Calculated properties

| compound | space group | theory | result | lab value |
|---|---|---|---|---|
| AlFe3K4O8 | Cc, #9 | r²SCAN+U | calculated minimum direct band gap 3.17 eV | - |
| Ba2SiSb6 | P21/m | r2SCAN | calculated minimum direct band gap 0.25 eV | - |
| Cl6Cs2Mn | Fm-3m, #225 | r²SCAN+U+rVV10 | calculated minimum direct band gap 1.27 eV | - |
| CsCuPoTe2Se | P212121 | r²SCAN+rVV10 | calculated minimum direct band gap 0.75 eV | - |
| MnS6SiW | P3m1, #156 | r²SCAN+rVV10 | calculated minimum direct band gap 0.18 eV | - |
| Fe14H4O23 | C2, #5 | r²SCAN+U+rVV10 | calculated minimum direct band gap 2.37 eV | - |
| AuCa4Sb3 | C2/c, #15 | r²SCAN+rVV10 | calculated minimum direct band gap 1.17 eV | - |
| As4MoSi2 | P63/mmc, #194 | HSE06 | calculated minimum direct band gap 1.05 eV | - |
| AgAl2LiTe4 | Pc, #7 | HSE06 | calculated minimum direct band gap 2.80 eV | - |
| BiCu4O4 | P1, #1 | r²SCAN+rVV10 | calculated minimum direct band gap 0.33 eV | - |
| CaO6Pd2Se | Pnma, #62 | r2SCAN | calculated minimum direct band gap 1.16 eV | - |
| nitratine (sodium nitrate) | R-3c, #167 | HSE06 | calculated minimum direct band gap 5.45 eV | - |
| AlBiO3 | P-1, #2 | r2SCAN | calculated minimum direct band gap 3.06 eV | - |
| BeWMoN4 | R3m | HSE06 | calculated minimum direct band gap 0.83 eV | - |
| Cu3GeO9Si2 | Pmma, #51 | r²SCAN+U | calculated minimum direct band gap 2.65 eV | - |
| Ba3Mo2O7 | I4/mmm, #139 | r²SCAN+rVV10 | calculated minimum direct band gap 0.29 eV; calculated band gap in the presence of spin-orbit coupling 0.18 eV | - |
| B3N8P3 | Cc, #9 | HSE06 | calculated minimum direct band gap 5.09 eV; mass density 3.44 g/cm³; E_compound − E_competing phases 60 meV/atom | - |
| CoF6Sb | P3, #143 | r²SCAN+U+rVV10 | calculated minimum direct band gap 3.65 eV | - |
| MgB4ON4 | P3m1 | HSE06 | calculated minimum direct band gap 6.89 eV | - |
| Mo2O5Si | C2/m, #12 | r2SCAN | calculated minimum direct band gap 0.69 eV | - |
| As2BaO6 | P4132, #213 | r2SCAN | calculated minimum direct band gap 3.75 eV | - |
| Ba3Bi2 | Pnma, #62 | r²SCAN+rVV10 | calculated minimum direct band gap 0.56 eV | - |
| silicon dioxide | I-42d, #122 | HSE06 | calculated minimum direct band gap 7.47 eV | SiO2 (P42/mnm): optical gap = 8.75 eV (single crystal, 290 K, optical absorption threshold) |
| As5F3 | P-3, #147 | HSE06 | calculated minimum direct band gap 2.52 eV | - |
| Cs2Mn3S4 | Ibam, #72 | HSE06 | calculated minimum direct band gap 3.69 eV; mass density 3.75 g/cm³; E_compound − E_competing phases -68 meV/atom | density = 3.83 g/cm³ (orthorhombic, single crystal, pycnometry) |
| GeH6N2S3Zn | R3, #146 | HSE06 | calculated minimum direct band gap 3.41 eV; mass density 1.48 g/cm³; E_compound − E_competing phases 6 meV/atom | - |
| Ni2HfO5 | Pbam | HSE06 | calculated minimum direct band gap 1.96 eV; mass density 8.01 g/cm³ | - |
| Cs4SnGe8 | P1 | HSE06 | calculated minimum direct band gap 2.13 eV; calculated band gap in the presence of spin-orbit coupling 2.09 eV | - |
| LaBiZnO4 | Pc | r²SCAN+rVV10 | calculated minimum direct band gap 2.79 eV | - |
| AsK3S3Te | Pnma, #62 | HSE06 | calculated minimum direct band gap 2.72 eV; mass density 2.61 g/cm³; E_compound − E_competing phases 19 meV/atom | - |
| Li2InAlTe4 | Pc | HSE06 | calculated minimum direct band gap 2.72 eV | - |
| B2 barium telluride | - | HSE06 | calculated minimum direct band gap 1.71 eV | - |